Simulation summary

Compound & Symmetry & Case & measured & Theory & Result \\
\hline
BaCl2·H2O & Pnma & - & - & G0W0@r2SCAN & least direct gap by G0W0 from r2SCAN 8.23 eV; excess of the least direct gap over the band gap by G0W0 from r2SCAN 0.00 eV \\
orthorhombic Ba(OH)2 (barium dihydroxide) & Pnma, No. 62 & - & - & HSE & theoretical least direct gap 5.91 eV \\
anti-CdCl2-type dicesium oxide & R-3m, No. 166 & - & - & DD-r2SCANH with spin-orbit coupling & excess of the least direct gap over the band gap by DD-r2SCANH 0.65 eV \\
hexagonal Ca2CuGaC6 & P-6m2, No. 187 & - & - & r2SCAN, with faces that a learned potential relaxed and DFT didn't & formation energy of a 5 nm particle, from slabs that a learned potential relaxed and DFT didn't -0.058 eV per atom \\
orthorhombic KTeF5 (potassium pentafluorotellurate(IV)) & Pbcm, No. 57 & - & volume 17.39 Å³/atom (diffraction) & r²SCAN & volume 17.3 Å³/atom \\
half-Heusler ZrCoSb & - & (110) surface & - & RPBE & adsorption energy of C by RPBE 2.72 eV; adsorption energy of CH3 by RPBE 0.00 eV; adsorption energy of C less that of CH3 by RPBE 2.72 eV \\
TlPO4 & Pnma & (021) surface & - & r²SCAN & semilocal ionisation energy 7.79 eV; semilocal electron affinity 6.04 eV \\
tetragonal ThOs2Si2 & I4/mmm, No. 139 & - & - & r²SCAN & volume 17.4 Å³/atom \\
hexagonal BaScCu4 & P6/mmm, No. 191 & - & - & GGA-PBE & volume 20.5 Å³/atom \\
tetragonal LaFe2P2 & I4/mmm, No. 139 & - & - & r²SCAN & volume 16.9 Å³/atom \\
monoclinic CrFeSb4 & P2/m, No. 10 & - & - & r²SCAN & energy of formation 0.02 eV/atom \\
tetragonal Hf2GeO6 & I41/a, No. 88 & - & - & GLLB-SC & theoretical excess of the least direct gap over the band gap in GLLB-SC 0.00 eV \\
orthorhombic Be9Te6Se2Br2 & Pmm2, No. 25 & (001) surface & - & HSE06, with the vacuum from r2SCAN+rVV10 & ionisation energy by HSE06 5.77 eV; electron affinity by HSE06 3.24 eV \\
Ga3InAs3P structure under an imposed strain of +2% & - & - & - & HSE with spin-orbit coupling, exact exchange interpolated by composition & height of the lowest X or L valley 0.468 eV \\
trigonal NaSr8N4I5 & P-3m1, No. 164 & - & - & r2SCAN+rVV10 & theoretical band gap 2.23 eV \\
−1%-strained 3C-SiC(111) with 66.7% H and 33.3% Cl coverage on its Si face & - & - & - & LDA & grafting energy -0.294 eV per site \\